a Pourbaix diagram (r2SCAN, with tabulated energies of ions and oxides) gives rutile WO2 a maximum aqueous decomposition free energy ΔG_pbx between 0.9 and 1.5 V at pH 2 of 1.06 eV per atom.